Computed values

Compound & Symmetry & Case & Theory & Remark & Result & measured \\
\hline
triclinic Al$_{5}$Au$_{4}$ & P$\bar{1}$ & - & BEEF-vdW & - & electronic density of states near the Fermi level (within about 0.2 eV) 0.276 states/eV per atom & - \\
monoclinic Cu$_{3}$Pd$_{4}$Sn$_{2}$ & C2/m & - & BLYP & - & electronic density of states near the Fermi level (within about 0.2 eV) 0.280 states/eV per atom & - \\
tetragonal In$_{3}$Ru & P4$_{2}$/mnm & (110)-plane biaxial strain: +1.5%, cell clamped out of plane & HSE & - & average nearest-neighbor distance 2.688 Å; shortest In–neighbor distance in the first coordination shell 2.652 Å; maximum distance from In to its first-shell neighbors 2.803 Å & - \\
Ba2CdF6 & I4/mmm & on the lattice of Ba2MgF6 & HSEsol & - & calculated minimum direct energy gap 7.505 eV & - \\
trigonal Ga$_{2}$Rh$_{2}$Sn & P$\bar{3}$m1 & - & PET-OMAD-S (machine-learned potential) & - & softest optical mode frequency at q = 0 (negative if unstable) 99.48 1/cm & - \\
tetragonal TiV$_{3}$W$_{8}$ & P$\bar{4}$m2 & - & GGA-PBEsol & - & cell volume per atom 16 Å³/atom & - \\
In2Al3P5 & R3m & +2% biaxial strain in the (0001) plane, other dimensions held & GFN1-xTB (tight binding) & - & strain-induced change in total energy 8.762 meV atom⁻¹; average in-plane stress (tensile positive) 2.888 GPa & - \\
fluorite-type LaH2 & Fm-3m & - & MACE-MPA-0 (machine-learned potential) & - & polycrystalline longitudinal elastic wave velocity v$_{l}$ 4.888 km/s; v$_{t}$ (polycrystal) 2.733 km/s; elastic-constant Debye temperature T$_{D}$ 369.1 K & Debye temperature 348 K (calorimetric, low-temperature heat capacity) \\
alpha-cristobalite GeO$_{2}$ & P4$_{1}$2$_{1}$2 & - & r²SCAN & - & reciprocal of the direction-averaged inverse hole effective mass 2.671 mₑ & - \\
Fr3KBr4 & Cmmm & -3% uniaxial strain along [010] & HSE & - & calculated energy gap 4.9 eV & - \\
trigonal AlAsIn$_{2}$P$_{2}$ & P3m1 & ε$_{biax}$ = +0.8% in the (0001) plane & LAK & - & CBM effective mass 0.14 mₑ & - \\
orthorhombic CoY & Cmcm & - & WC & - & electronic density of states near the Fermi level (within about 0.2 eV) 1.015 states/eV per atom; average v$_{F}$ 1.599 10⁵ m/s & - \\
InBP2 & P3m1 & +1.5% biaxial strain in the (0001) plane & r²SCAN & - & unit-cell parameter a 3.700 Å; c-axis length 12.56 Å; theoretical density 4.183 g/cm³; average nearest-neighbor distance 2.178 Å; shortest P–neighbor distance in the first coordination shell 1.955 Å; maximum distance from P to its first-shell neighbors 2.477 Å & - \\
tetragonal Ge$_{3}$Se$_{5}$Sn$_{3}$Te & P4mm & (001)-plane biaxial strain: +1.6%, cell clamped out of plane & r²SCAN & - & strain-induced change in total energy 5.318 meV atom⁻¹; average in-plane stress (tensile positive) 2.053 GPa & - \\
tetragonal Ag$_{3}$Y$_{4}$Zn & P4/mmm & ε$_{biax}$ = +1% in the (001) plane & r²SCAN & - & electronic density of states near the Fermi level (within about 0.2 eV) 0.625 states/eV per atom; strain-induced change in total energy 1.351 meV atom⁻¹; average in-plane stress (tensile positive) 0.975 GPa & - \\
NbRuCo2 & I4/mmm & - & RPA@r²SCAN & doubtful: it includes the strain energy of another functional's geometry & ΔH$_{f}$ -0.1 eV per atom & - \\
monoclinic InTe$_{4}$Ti$_{2}$ & P2/m & at the lattice parameters of Zr$_{2}$InTe$_{4}$ & HSE & - & K$_{0}$ 18 GPa & - \\
monoclinic HfPtSSe$_{3}$ & Pm & - & LAK & - & reciprocal of the direction-averaged inverse hole effective mass 0.624 mₑ & - \\
rhombohedral Cd$_{5}$S$_{6}$SeZn$_{2}$ & R3m & - & GGA-PBEsol & - & CBM effective mass 0.12 mₑ & - \\
rhombohedral CCuMn$_{2}$ & R$\bar{3}$m & at the lattice parameters of Mn$_{2}$ZnC & r²SCAN & - & electronic density of states near the Fermi level (within about 0.2 eV) 0.370 states/eV per atom; average v$_{F}$ 3.632 10⁵ m/s; DOS spin polarization near E$_{F}$ -55.18 %; maximum local spin moment 2.947 Bohr magnetons & - \\
rhombohedral ordered Hg$_{0.8}$Zn$_{0.2}$Te & R$\bar{3}$m & - & vdW-DF-C09 & - & electronic density of states near the Fermi level (within about 0.2 eV) 0.489 states/eV per atom & - \\
tetragonal HfPbSc & P4/nmm & - & LAK & - & electronic density of states near the Fermi level (within about 0.2 eV) 0.507 states/eV per atom & - \\
tetragonal AgCo$_{3}$Ti$_{8}$ & P4/mmm & - & GGA-PBEsol & - & ΔH$_{f}$ -0.3 eV per atom & - \\
ilmenite-type O$_{3}$SnZn & R$\bar{3}$ & - & PET-OMat-S+D3(BJ) (machine-learned potential) & - & cell volume per atom 12 Å³/atom & - \\